DFT results

* LiRuIn$_2$ [Fm$\bar{3}$m], (110) biaxial strain, ε = +4.5%: DFT-PBEsol theoretical energy gap 0.00 eV
* Al2AsSb [Pmm2]: DFT-PBEsol theoretical energy gap 0.00 eV
* ordered Ge$_{1.5}$Si$_{1.5}$N$_4$ [C2], +0.8% uniaxial strain parallel to [001]: DFT-PBE theoretical energy gap 2.97 eV
* Li$_6$CoMnN$_4$ [I222], (001) biaxial strain, ε = +0.75%: AM05 (remark: doubtful) theoretical energy gap 0.00 eV
* CrMnP$_2$ [P$\bar{3}$m1]: DFT-PBE theoretical energy gap 0.00 eV
* Ag$_5$CuSn$_2$ [Pmm2]: PW91 theoretical energy gap 0.00 eV
* HfZrO4 [I41/a]: HSE06@PBE theoretical energy gap 6.26 eV
* YScSi$_2$O$_7$ [C2]: PW91 theoretical energy gap 4.77 eV
* GeSb2Se4 [R-3m]: r²SCAN+rVV10 theoretical energy gap 0.00 eV
* AlB$_5$N$_3$P$_3$ [P$\bar{6}$m2]: HSE06@PBE theoretical energy gap 0.92 eV
* beta-HgS [F$\bar{4}$3m], in the CdS lattice: DFT-HSE06 theoretical energy gap 0.44 eV; vs measured: HgS (F-43m): optical gap 0.54 eV (film, absorption edge from transmission and reflection)
* Tl6Sb5Bi [P-4m2], -3% uniaxial strain along [100]: DFT-PBE theoretical energy gap 0.00 eV
* Al$_3$PAs$_2$ [P3m1], (0001) biaxial strain, ε = +1%: DFT-PBE theoretical energy gap 1.44 eV
* rutile HfO$_2$ [P4$_2$/mnm], +1% uniaxial strain parallel to [110]: DFT (LDA) theoretical energy gap 3.75 eV; vs measured: unstrained HfO2 (P21/c): band gap 5.9 eV
* wurtzite AlSb [P6$_3$mc]: WC theoretical energy gap 1.02 eV; vs measured: AlSb (F-43m): band gap 1.63 eV (300 K)
* cubic SrSnO3 [Pm-3m]: GW (G0W0@PBE) theoretical energy gap 2.52 eV; vs measured: SrSnO3 (Pnma): optical gap 3.88 eV (298 K, direct allowed, undoped sample, UV-visible absorption)
* Ca$_2$BiNbO$_6$ [Pmm2]: DFT-PBEsol theoretical energy gap 1.51 eV
* Ba$_3$Ti$_2$SnO$_9$ [Cmmm], +2.4% uniaxial strain parallel to [100]: HSE03 theoretical energy gap 3.42 eV
* GeSb [Fm$\bar{3}$m]: PW91 theoretical energy gap 0.00 eV
* Sc$_2$BiAlO$_6$ [R3]: DFT-PBE theoretical energy gap 2.59 eV
* SnSi$_2$O$_6$ [C2], (001) biaxial strain, ε = +0.75%: HSE06@PBE theoretical energy gap 5.23 eV
* rock-salt BaSe: GW (G0W0@PBE) theoretical energy gap 3.22 eV; vs measured: band gap 3.42 eV (NaCl structure, 2 K, indirect, X-Gamma)
* ordered Ga$_{0.375}$Al$_{0.625}$As [P3m1], (11$\bar{2}$0) biaxial strain, ε = -1.2%: DFT (LDA) theoretical energy gap 0.79 eV
* AuScCl$_4$ [C2/m], at 6 GPa: DFT-HSE06 theoretical energy gap 2.00 eV